DFT results

Mg4Ca3 (space group P63/m), (10-10)-oriented surface, slab thickness = 8.1 Å
functional: r2SCAN
work function: 2.83 eV

PbZnCa (space group P63mc), (11-20)-oriented surface, slab thickness = 11.8 Å
functional: r2SCAN-L
work function: 3.60 eV

BaAuGa2, (11-20) film, about 9 Å thick (on the ordered crystal's own axes)
functional: SCAN+rVV10
work function: 3.17 eV

Sn4Ni2Pd (space group C2/m), (001)-oriented surface, slab thickness = 10.1 Å
functional: PBEsol
work function: 4.36 eV

Al3IrLa, (100) slab, thickness: approx. 9 Å
functional: rMS-RPBEl
work function: 3.69 eV

TaNbMo2 (space group Cmm2), (100) surface, 9.5 Å film
functional: r2SCAN+SOC
work function: 3.71 eV

PtNbSe2Te2, nanosheet
functional: r2SCAN
remark: doubtful
work function: 4.49 eV

1T-PdSe2 (space group P-3m1), sheet, 4 layers
functional: LDA+SOC
work function: 5.40 eV
lab value: PdSe2 (puckered pentagonal layered, Pbca): work function 4.88 eV (film, 20 layers, Kelvin probe force microscopy)

In2Ti6N (space group P-3m1), (10-10)-oriented surface, slab thickness = 15.3 Å
functional: HSE06
work function: 4.18 eV

WNbTaSi6 (space group Fmm2), (100)-oriented surface, slab thickness = 9.2 Å
functional: r2SCAN+D3(BJ)-ATM
work function: 4.04 eV

ZnSrLiF6 (space group P312), (11-20)-oriented surface, slab thickness = 5.1 Å
functional: r2SCAN
work function: 8.83 eV

NiGe (space group P4/nmm), (001)-oriented surface, slab thickness = 4.8 Å
functional: HSEsol+SOC
remark: doubtful: the k-mesh, or the interpolation on it, may be too coarse
work function: 4.70 eV